PET-OMat-S (machine-learned potential) run on VFePtPd (I-4m2) finished: min. optical phonon freq. at Γ (imag. as negative) = 118.2 cm-1
PET-OMAD-S (machine-learned potential) run on Cs2Zn2SnTe4 (C2/m) finished: min. optical phonon freq. at Γ (imag. as negative) = 38.21 cm-1
hybrid DFT (HSE06) run on NaAlPb2O6 (R3) finished: min. optical phonon freq. at Γ (imag. as negative) = 127.6 cm-1
PET-OMAD-S (machine-learned potential) run on CsRb2I3 (P-3m1) finished: min. optical phonon freq. at Γ (imag. as negative) = 33.67 cm-1
hybrid DFT (HSE06) run on GaAl3As2Bi2 (P3m1), on the lattice of GaAl3As2Sb2 finished: min. optical phonon freq. at Γ (imag. as negative) = 30.73 cm-1
rVV10 run on V2Sn3S7Se3 (P3m1) finished: min. optical phonon freq. at Γ (imag. as negative) = -80.01 cm-1
DFT-PBEsol run on Mg3ZnO4 (Pm) finished: min. optical phonon freq. at Γ (imag. as negative) = 116.8 cm-1, ε∞ (isotropic average) = 3.392, static refractive index n(0) averaged over directions = 1.842
hybrid DFT (HSE06) run on NiCuTe (F-43m), -1% isotropic strain within the (001) plane finished: min. optical phonon freq. at Γ (imag. as negative) = 111.6 cm-1
DFT-PBEsol run on calcia (P63/mmc) finished: min. optical phonon freq. at Γ (imag. as negative) = 181.4 cm-1, ε∞ (isotropic average) = 3.933, static refractive index n(0) averaged over directions = 1.983, optical anisotropy Δn (ne − no) = 0.048; vs measured: CaO (Fm-3m): electronic permittivity = 3.4 (square of refractive index), refractive index = 1.837 (at 600 nm)
PET-OMat-S+D3(BJ) (machine-learned potential) run on La5NaS8 (I-4) finished: min. optical phonon freq. at Γ (imag. as negative) = 85.47 cm-1
DFT-PBEsol run on CdInSbTe (R3m) finished: min. optical phonon freq. at Γ (imag. as negative) = 29.48 cm-1
DFT (r2SCAN) run on silver aluminum disulfide (P-4m2), at a pressure of 1.5 GPa finished: min. optical phonon freq. at Γ (imag. as negative) = 63.40 cm-1, ε∞ (isotropic average) = 5.300, static refractive index n(0) averaged over directions = 2.302, optical anisotropy Δn (ne − no) = 0.140; vs measured: AgAlS2 (chalcopyrite, I-42d) at ambient pressure: refractive index = 2.3
hybrid DFT (HSE06) run on KNaS (P4/nmm) finished: min. optical phonon freq. at Γ (imag. as negative) = 85.46 cm-1
DFT-PBEsol run on TiTa2NbC4 (P4/mmm) finished: min. optical phonon freq. at Γ (imag. as negative) = 116.1 cm-1, phonon-limited basal-plane resistivity at 300 K = 17.39 μΩ cm, ρc (phonon-limited, 300 K) = 16.78 μΩ cm, λe-ph = 0.632, electron mean free path λ (300 K) = 5.173 nm
DFT (r2SCAN) run on L12 PtPd3 (Pm-3m) finished: min. optical phonon freq. at Γ (imag. as negative) = 133.6 cm-1
SevenNet-l3i5 (machine-learned potential) run on Ti2RhPtGa2 (P-6m2) finished: min. optical phonon freq. at Γ (imag. as negative) = 28.47 cm-1
DFT (r2SCAN) run on CaZnOTe (P63mc) finished: min. optical phonon freq. at Γ (imag. as negative) = 42.25 cm-1
vdW-DF-cx run on Na2AuBr (Fm-3m) finished: min. optical phonon freq. at Γ (imag. as negative) = 70.85 cm-1
DFT (r2SCAN) run on Ti3Co (P63/mmc), on the lattice of Ti3Ga finished: min. optical phonon freq. at Γ (imag. as negative) = -154.6 cm-1
DFT-PBEsol run on Mg2ZrPd (P4/mmm) finished: min. optical phonon freq. at Γ (imag. as negative) = 104.6 cm-1
PET-OMAD-S (machine-learned potential) run on α-quartz GeO2 (P3121), -3% biaxial strain in the (0001) plane finished: min. optical phonon freq. at Γ (imag. as negative) = 124.0 cm-1
hybrid DFT (HSE06) run on Pd2PtSn (P4/mmm) finished: min. optical phonon freq. at Γ (imag. as negative) = 94.91 cm-1
DFT-PBEsol run on ordered Cs0.75Rb0.25Au (Pm-3m) finished: min. optical phonon freq. at Γ (imag. as negative) = 12.71 cm-1, ε∞ (isotropic average) = 4.173, static refractive index n(0) averaged over directions = 2.043, optical anisotropy Δn (ne − no) = 0.000
DFT (r2SCAN) run on La4Hf (R-3m), at a pressure of 2 GPa finished: min. optical phonon freq. at Γ (imag. as negative) = 15.79 cm-1
DFT-PBEsol run on Zr3Ti2NbN6 (P3m1) finished: min. optical phonon freq. at Γ (imag. as negative) = 103.9 cm-1
DFT-PBEsol run on Cu2SnTe3 (Imm2), +3% isotropic strain within the (010) plane finished: min. optical phonon freq. at Γ (imag. as negative) = 47.30 cm-1
DFT-PBEsol run on Ba2HfZrO6 (Fm-3m) finished: min. optical phonon freq. at Γ (imag. as negative) = -26.36 cm-1
DFT-PBEsol run on Ba2LiAuAs2 (P-6m2), -1% isotropic strain within the (10-10) plane finished: min. optical phonon freq. at Γ (imag. as negative) = 61.60 cm-1
DFT-PBEsol run on Hf2Ti2O (P-3m1) finished: min. optical phonon freq. at Γ (imag. as negative) = 74.23 cm-1
DFT (r2SCAN) run on ordered In0.5Al0.5N (P3m1), ε_[1-100] = -0.8%, uniaxial finished: min. optical phonon freq. at Γ (imag. as negative) = 149.9 cm-1, directionally averaged lattice thermal conductivity κL at 300 K = 93.06 W/m·K, κL perpendicular to c at 300 K = 102.2 W/m·K, lattice contribution to the c-axis thermal conductivity at 300 K = 74.69 W/m·K, direction-averaged lattice contribution to the thermal conductivity at 300 K with every element isotopically pure = 94.07 W/m·K
DFT-PBEsol run on TiGe (P213) finished: min. optical phonon freq. at Γ (imag. as negative) = 62.34 cm-1
SevenNet-0 (machine-learned potential) run on Sc3PdGa3Ge2 (P-62m) finished: min. optical phonon freq. at Γ (imag. as negative) = 77.54 cm-1